Simulation summary

When ZnO [F-43m] (at 9 GPa) is calculated with DFT (PBEsol), the hole effective mass (harmonic mean over directions) is 0.382 m0, the Hill-averaged shear modulus GH is 30.40 GPa, the Hill-averaged Young's modulus is 86.49 GPa, the elastic stiffness constant C11 is 203.4 GPa and the elastic stiffness constant C12 is 177.3 GPa. Experiment gives ZnO (P63mc) at ambient pressure a shear modulus of 45.5 GPa (single crystal, 298 K). Experiment gives ZnO (wurtzite, P63mc) at ambient pressure a hole mass of 0.59 m_e and a Young's modulus of 126 GPa (single crystal, average computed from measured stiffnesses).
We ran DFT (r2SCAN) on rhombohedral Sb [R-3m] (-1% uniaxial strain along [1-100]) (remark: doubtful) and found that its D(E) averaged from about 0.2 eV below to about 0.2 eV above EF is 0.086 states/eV per atom.
When hcp Re [P63/mmc] (-1.2% biaxial strain in the (0001) plane) is calculated with DFT (PBEsol), the ρλ along the c-axis is 4.361 10⁻¹⁶ Ω m², the strain energy per atom is 11.04 meV atom⁻¹ and the average in-plane stress (tensile positive) is -10.52 GPa.
When MgAgSb [F-43m, no. 216] is calculated with DFT (PBEsol), the incompressibility is 67 GPa.
We ran PBE+D3(BJ) on ordered AlP0.5Sb0.5 [P-4m2, no. 115] (+2% uniaxial strain along [100], other dimensions held) and found that its strain energy per atom is 3.694 meV atom⁻¹ and its axial stress under uniaxial loading (tensile positive) is 2.408 GPa.
We ran DFT (PBEsol) on cubic Li3Sb and found that its lowest ω_opt(Γ) (< 0 if imaginary) is 179.5 1/cm.
When HfNbB2 [R-3m, no. 166] (on the lattice of HfNbC2) is calculated with DFT (PBEsol), the lowest ω_opt(Γ) (< 0 if imaginary) is 219.2 1/cm, the phonon contribution to the basal-plane electrical resistivity at room temperature is 5.637 μΩ cm, the phonon-induced electrical resistivity in the c direction at room temperature is 5.678 μΩ cm, the electron-phonon coupling strength λ is 0.271 and the electronic mean free path at room temperature is 17.34 nm.
When ZnSiN2 [R3m, no. 160] (+0.75% biaxial strain in the (0001) plane) is calculated with SevenNet-l3i5+D3(BJ) (machine-learned potential), the average volume per atom is 10.6 A^3/atom.
We ran DFT (PBEsol) on Sc2GaN3 [I4/mmm, no. 139] (-1.5% uniaxial strain along [001]) and found that its average volume per atom is 10.6 A^3/atom.
We ran rVV10 on WVN2 [P-6m2] and found that its formation energy per atom is -0.74 eV per atom.
When ZnTe [F-43m, no. 216] (at 1 GPa) is calculated with DFT (PBEsol) (remark: without LO-TO splitting), the maximum zone-center phonon frequency (no LO-TO splitting) is 189 1/cm. Experiment gives ZnTe (zinc blende, F-43m) at ambient pressure a highest zone-centre phonon of 177 cm⁻¹ (single crystal, 300 K, off-resonance Raman).
We ran GW (G0W0@PBE) on tetragonal BaO2 and found that its theoretical min. direct gap is 3.945 eV.
We ran PET-OMAD-S (machine-learned potential) on C [Fd-3m, no. 227] (at 8 GPa) and found that its incompressibility is 456 GPa. When C (diamond, Fd-3m) at ambient pressure is measured, the bulk modulus is 443 GPa (298 K).
We ran DFT (PBEsol) on NaIn [Fd-3m] (+1.2% biaxial strain in the (001) plane) and found that its average volume per atom is 24.6 A^3/atom. In the lab, unstrained NaIn (Fd-3m) shows a volume of 24.63 Å³/atom (diffraction).
We ran DFT (PBEsol) on TiAgIr2 [P4/mmm, no. 123] (on the lattice of TiAgAl2) and found that its D(E) averaged from about 0.2 eV below to about 0.2 eV above EF is 0.860 states/eV per atom, its average electron speed at the Fermi level is 2.867 10⁵ m/s, its direction-averaged ωp is 4.018 eV, its in-plane Drude plasma frequency is 4.368 eV, its c-axis Drude plasma frequency is 3.204 eV and its bulk resistivity × MFP, directional mean is 10.49 10⁻¹⁶ Ω m².
When hexagonal diamond Si [P63/mmc] (+1.5% uniaxial strain along [11-20]) is calculated with GW (G0W0@PBE), the theoretical band gap is 0.74 eV. In the lab, unstrained Si (4-layer polytype, P63/mmc) shows a band gap of 1.2 eV (optical transmission).
When zinc-blende AlSb is calculated with DFT (PBEsol), the average volume per atom is 29.3 A^3/atom. When it is measured, the volume is 28.86 Å³/atom (diffraction).
We ran DFT (PBEsol) on ordered Zr0.5Ti0.5N [P4/mmm, no. 123] and found that its average volume per atom is 10.7 A^3/atom.
When AuCd [P63/mmc] (on the lattice of AuSn) is calculated with DFT (PBEsol) (remark: without LO-TO splitting), the maximum zone-center phonon frequency (no LO-TO splitting) is 147 1/cm.
When Li2Sn [P63/mmc] is calculated with DFT (PBEsol), the mass density is 4.037 g/cc, the average nearest-neighbor distance is 2.759 Å, the lattice parameter a is 4.706 Å, the lattice constant c is 5.688 Å and the mean first-shell distance at the Li site is 2.989 Å.
We ran PET-OMAD-S (machine-learned potential) on Au3Pb [Pm-3m, no. 221] and found that its elastic stiffness constant C11 is 100.3 GPa, its elastic stiffness constant C12 is 106.3 GPa and its elastic stiffness constant C44 is -7.45 GPa.
When rock-salt CaO (+0.8% uniaxial strain along [111]) is calculated with rigid-ion Morse (force field), the average volume per atom is 13.6 A^3/atom. In the lab, unstrained CaO (Fm-3m) shows a volume of 13.92 Å³/atom (300 K, diffraction).
We ran SevenNet-l3i5 (machine-learned potential) on zinc-blende AlAs (+3% uniaxial strain along [110]) and found that its strain energy per atom is 5.439 meV atom⁻¹ and its axial stress under uniaxial loading (tensile positive) is 2.474 GPa.
When B1 LiF (at 20 GPa) is calculated with DFT (PBEsol), the Hill-averaged Poisson ratio is 0.253, the isotropic aggregate VP is 9.209 km/s, the transverse sound velocity vt of the polycrystalline aggregate is 5.296 km/s and the θD from the mean sound velocity is 929.6 K. When LiF (Fm-3m) at ambient pressure is measured, the Poisson's ratio is 0.225 and the Debye temperature is 732 K (calorimetric, low-temperature limit). When LiF (rock salt, Fm-3m) at ambient pressure is measured, the longitudinal speed of sound is 7.154 km/s (298 K, adiabatic, Hill average from single-crystal constants, ultrasonic pulse) and the transverse speed of sound is 4.301 km/s (295 K, adiabatic, Hill average from single-crystal constants, ultrasonic pulse).